Nd2Se3 [Pnma] by r2SCAN => bulk modulus 67 GPa
ThGeTe [I4/mmm, tetragonal] by r2SCAN => volume 27.4 Å³/atom
Zn₈FeGa₃O₉N₃ [P1, triclinic], (110)-oriented surface by r2SCAN => surface energy 1.11 J/m2
corundum-type V2O3 [R-3c] by HSE06 => volume 10.1 Å³/atom; vs experimental value: volume 9.88 Å³/atom (diffraction)
SrTa₂O₆ [I4/mmm, tetragonal] by r2SCAN => net magnetic moment 0.00 μB/atom
Rb₅SiO₄(OH) [C2/m, monoclinic] by r2SCAN => density 3.90 g/cm³, energy above competing phases -9 meV/atom, cohesive energy 4.05 eV/atom
LaPt₃Se₄ [Pm3̄n, cubic], (310)-oriented surface by LDA => work function 4.79 eV
Mg₄FeRh₆P₆ [Im3̄m, cubic] by r2SCAN => net magnetic moment 0.00 μB/atom
Li₂HfSe₃ [C2/m, monoclinic] by r2SCAN => formation energy -1.53 eV/atom
RbAlTiO₄ [P2₁/m, monoclinic] by an optimally tuned hybrid (PBE-based) => tuned share of exact exchange at short range 26.3 %, spread of the Wannier function that it's tuned on 1.26 Å²
LiSc3S4 [R-3m] by r2SCAN => volume 17.8 Å³/atom
Y₆MoSb₂ [P6̄2m, hexagonal] by r2SCAN => bulk modulus 60 GPa
NdMoN₃ [R3̄c, rhombohedral] by r2SCAN (remark: 4f moments left out) => net magnetic moment 0.00 μB/atom
Li2TlMgSbSe4 [R3m], (10-17) surface by r2SCAN+rVV10 => surface energy 0.42 J/m2
GaAl3N4 [Pmn21], C on N's site by the study of a defect (r2SCAN, against HSE06's band edges, with one trapped carrier's self-interaction removed) => defect's formation energy in mid-gap, under the growth that favours it 2.73 eV
MgTi₆N₈ [Fm3̄m, cubic] by r2SCAN => volume 9.8 Å³/atom
β-VTeO₄ [P2₁/c, monoclinic] by HSE06 => computed least direct gap 3.54 eV
Y3ScO6 [R3] by HSE06 => computed least direct gap 6.26 eV
Ba24HgHf5O34(O2) [P1] by r2SCAN0 => formation energy -2.94 eV/atom
Pb₂UO₅ [Pbcn, orthorhombic] by HSE06+D3 => computed least direct gap 3.10 eV, density 8.74 g/cm³
Ti₁₀C₉Bi [P3m1, trigonal] by r2SCAN => computed band gap 0.00 eV
TiW₄ [I4/m, tetragonal] by r2SCAN => density 16.43 g/cm³, energy above competing phases 21 meV/atom, cohesive energy 7.38 eV/atom, states at Fermi level 0.55 per eV per atom
Ag₃HgRu₄O₁₂ [C2/m, monoclinic] by r2SCAN => net magnetic moment 0.00 μB/atom
Ce7Y2Pt2Pa2O24 [Immm] by HSE06 => computed least direct gap 2.31 eV
HfTaFeCoAs₂ [Pmn2₁, orthorhombic] by r2SCAN => net magnetic moment 0.00 μB/atom
Pb₄HfTi₃O₁₂ [R3m, rhombohedral], (101̄0)-oriented surface by r2SCAN => surface energy 0.93 J/m2
Sr₃Au₂ [R3̄, rhombohedral] by r2SCAN+rVV10 => formation energy -0.66 eV/atom
Li₈Sr₈Mg₂Ga₈Al₁₃SiN₃₁ [P1, triclinic] by r2SCAN => net magnetic moment 0.00 μB/atom
Rh₂Si₃Te₃ [Pc, monoclinic], (010)-oriented surface by r2SCAN+rVV10 => surface energy 0.95 J/m2
Ag₃(SO₄)₄ [I4̄2d, tetragonal] by r2SCAN => density 4.06 g/cm³, energy above competing phases 57 meV/atom, cohesive energy 3.80 eV/atom
scheelite-type YAsO₄ by r2SCAN, without spin-orbit coupling, at 300 K => density-of-states mass of the electrons 0.53 mₑ, density-of-states mass of the holes 7.82 mₑ
NiPtCuIn [Pmmm, orthorhombic] by r2SCAN => density 12.63 g/cm³, energy above competing phases 55 meV/atom, cohesive energy 4.41 eV/atom, states at Fermi level 0.35 per eV per atom